r²SCAN gives CeSm3N4 in Cmmm a heat of formation of -1.74 eV/atom.
r2SCAN+rVV10 gives PrSbTe in P4/nmm a heat of formation of -1.40 eV/atom.
r²SCAN gives La4NiPt in P2_1/m a heat of formation of -0.53 eV/atom.
r2SCAN+rVV10 predicts that Ba4PtCuZn2 in Amm2 has a heat of formation of -0.34 eV/atom.
GGA-PBEsol predicts that SbAs in R3m has a heat of formation of -0.01 eV/atom.
r2SCAN+U predicts that Y2CoFeO6 in C2/m has a heat of formation of -2.68 eV/atom.
r²SCAN predicts that WO2 in I41md has a heat of formation of -2.07 eV/atom. Experiment gives WO2 (P21/c) a formation enthalpy of -563 kJ/mol (298 K).
r²SCAN gives CuAlOTe in P4/nmm a heat of formation of -1.08 eV/atom.
PBE0 predicts that ErPt2 in Fd-3m has a heat of formation of -1.23 eV/atom. Measurements on it find a formation enthalpy of -323.3 kJ/mol (powder, direct synthesis calorimetry).
r²SCAN predicts that Zr2PtCu in Amm2 has a heat of formation of -0.67 eV/atom.
r²SCAN predicts that P3Te2O12 in R-3 has a heat of formation of -1.73 eV/atom.
revTPSS predicts that YNiSb in F-43m has a heat of formation of -0.91 eV/atom.
r2SCAN+rVV10 predicts that Sb2Po2Se in R-3m has a heat of formation of -0.14 eV/atom.
r2SCAN0 predicts that full-Heusler Co2VGa has a heat of formation of -0.38 eV/atom. In experiments on it, the formation enthalpy is -113.6 kJ/mol (powder, 298 K, high-temperature direct synthesis calorimetry).
r2SCAN0 gives MoPt in Pmma a heat of formation of -0.37 eV/atom.
r²SCAN predicts that La4SnSb in C2/c has a heat of formation of -0.80 eV/atom.
r2SCAN0 predicts that TiCoSn in F-43m has a heat of formation of -0.26 eV/atom.
r2SCANh predicts that B2 TiCo has a heat of formation of -0.44 eV/atom. In the lab, it shows a formation enthalpy of -82.6 kJ/mol (298 K, direct synthesis calorimetry).
r²SCAN predicts that CaNiN in P4/mmm has a heat of formation of -0.74 eV/atom.
r²SCAN predicts that CsPoF6 in R-3m has a heat of formation of -2.35 eV/atom.
r²SCAN gives Fr2AlF6 in Fm-3m a heat of formation of -3.04 eV/atom.
r²SCAN gives Zr4PtSi in P4/mcc a heat of formation of -0.80 eV/atom.
r2SCAN+rVV10 predicts that Sr4PS2 in Cmcm has a heat of formation of -1.81 eV/atom.
r²SCAN gives CoFeCr4S8 in F-43m a heat of formation of -0.94 eV/atom.